Formula & Space group & System & Method & Remark & Result & experiment \\
\hline
SnSi2 (tin silicide) & Imm2, #44 & - & DFT (PBE) & - & calculated energy band gap 0.28 eV & - \\
Ta2TiVC4 (tantalum titanium vanadium carbide) & C2/m, #12 & (010) face, 6.1 Å thick layer & DFT (r2SCAN) & - & E_vac − E_F 4.14 eV & - \\
O2 Si1 & I-4, #82 & (110) face, 12.5 Å thick layer & PBE+D3(BJ) & - & calculated E_g (direct) 3.734 eV & bulk O2 Si1 (P42/mnm): optical gap = 8.75 eV (single crystal, 290 K, optical absorption threshold) \\
Hf1 Pt1 S2 Se2 & Pm, #6 & isolated sheet, 2-layer stack & DFT (LDA) & doubtful: the gap is so narrow that the bands may be inverted & directionally averaged hole effective mass (harmonic mean) 0.286 m0 & - \\
Ga3AlSbPAs2 & Pm & - & GFN1-xTB (tight binding) & - & volume 24.1 Å³/atom & - \\
ZrSeTe & P3m1 & - & PBE+D3(BJ) & - & density of states within about 0.4 eV of the Fermi energy 0.270 states/eV per atom & - \\
Ni-Ag-In compound NiAgIn4 & I422, #97 & (100) face, 13.6 Å thick layer & DFT (PBEsol) & - & E_vac − E_F 4.05 eV & - \\
TaP4 (tantalum phosphide) & C2/c, #15 & - & DFT (PBEsol) & - & ΔH_f -0.38 eV atom⁻¹ & - \\
CaZn2Sb2 (calcium zinc antimonide) & - & (10-11)-cut slab, ~14 Å thick, outermost Zn replaced by Sn & PBE+D3(BJ) & - & electron affinity χ 3.32 eV & - \\
CdInAlO4 & R3m & (11-20) surface, 8.4 Å film & PBE+D3 & - & electron affinity χ 4.65 eV & - \\
TiSi & Cmmm & (010) surface, 8.2 Å film & DFT (LDA) & - & density of states within about 0.2 eV of the Fermi energy 0.871 states/eV per atom & - \\
Ge1 Sb2 Te4 & R3m, #160 & neutral antimony vacancy (site 1 of 2), simulation box of 28 atoms & r²SCAN+rVV10 & - & average outward displacement of the defect's nearest neighbors -0.047 angstrom; maximum displacement of a host atom from its unrelaxed position 0.264 angstrom & - \\
Al2 As1 P1 & Pmc21, #26 & (010) face, 20.4 Å thick layer & PBE+D3(BJ) & - & E_vac − E_VBM 5.27 eV & - \\
C2 Hf5 N3 & C2/m, #12 & substitutional oxygen on the nitrogen site (site 1 of 2), 1 of 9 replaced & DFT (PBEsol) & - & density of states within about 0.4 eV of the Fermi energy 0.230 states/eV per atom & - \\
BiSb3Se4Te2 & Pm & - & PET-MAD-S 1.6+D3(BJ) (machine-learned potential) & - & bulk modulus 34 GPa & - \\
CaF2 & Pnma & - & PBE0@PBE & - & calculated largest eigenvalue gap in the neighborhood of the Fermi level 10.92 eV; calculated HOMO-LUMO gap 10.92 eV & CaF2 (Fm-3m): band gap = 12.6 eV \\
Li2Ga2SiGe & P-4m2 & neutral Ge-on-Ga antisite, 24-atom cell, from the pure elements & SCAN & doubtful: it includes the strain energy of another functional's geometry & E_form 1.01 eV & - \\
TiNbS4 (titanium niobium sulfide) & Cmmm, #65 & - & DFT (PBE) & - & density of states at the Fermi level 0.517 states/eV per atom & - \\
InP & P4/nmm & sheet, 1 layer & DFT (LDA) & doubtful: it includes the strain energy of another functional's geometry & cleaving energy 0.68 J m-2 & - \\
Ni-Pt compound Ni7Pt & Fm-3m, #225 & substitutional gold on the nickel site (next to 12 Ni), with 14.3% gold & DFT (PBE) & - & density of states within about 0.4 eV of the Fermi energy 1.506 states/eV per atom; spin polarization near the Fermi level -60.27 %; net spin magnetisation per cell 3.934 Bohr magnetons; largest on-site spin moment 0.613 Bohr magnetons & - \\
Mo1 S2 Se2 Sn1 & Pm, #6 & - & revPBE & doubtful: it includes the strain energy of another functional's geometry & ΔH_f -0.29 eV atom⁻¹ & - \\
ScInN2 (scandium indium nitride) & P4/mmm, #123 & (110) face, 4.6 Å thick layer & PET-OMAD-S+D3(BJ) (machine-learned potential) & - & γ_surf 1.52 J m-2 & - \\
PtPdSe4 (platinum palladium selenide) & P21/c, #14 & - & HSE03 & - & calculated E_g (direct) 1.193 eV & - \\
Ga3As2Sb & P3m1 & (11-20) surface, 8.4 Å film & DFT (PBEsol) & doubtful: it includes the strain energy of another functional's geometry & γ_surf 0.57 J m-2 & - \\